* FeSbO3 (Cmc2_1), (110) face: r2SCAN+U surface energy per unit area 0.60 J m-2
* SiP (Pm): GW (G0W0 from r2SCAN) calculated E_gap 1.95 eV; vs measured: SiP (Cmc21): band gap 1.71 eV
* Li2Ba3ZrP4O16 (P-3): r2SCAN net magnetic moment μ 0.00 μB/atom
* Th3P4-type Th3Sb4: r2SCANh average volume per atom 30.1 Å³ per atom; vs measured: volume 29.51 Å³/atom (diffraction)
* NbZrO3N (P2_1): HSE06 calculated lowest direct bandgap 3.93 eV, calculated E_g^SOC 3.76 eV, crystallographic density D_x 6.08 g/cc, energy relative to competing phases 58 meV/atom
* MoWFeSr3O9 (P4mm): r2SCAN net magnetic moment μ 0.00 μB/atom
* Nb2BaNaO5N (Cm): r2SCAN E_form -2.60 eV per atom
* AlSi2ON3 (P2_1/m): r2SCAN average volume per atom 10.8 Å³ per atom
* MgCu2Te2 (R-3m): HSE06+D3 net magnetic moment μ 0.00 μB/atom
* CuBaO2 (P3_121): r2SCAN+U with independent particles and r2SCAN+U's gap, at long wavelengths Δn(ω→0) in the IPA 0.194, static refractive index in the independent-particle approximation 2.49
* Au2SbAsTe2 (P21): HSE06 calculated lowest direct bandgap 0.81 eV
* Sn2CdCu5Te4Se4 (P-42m): PBEsol E_form -0.19 eV per atom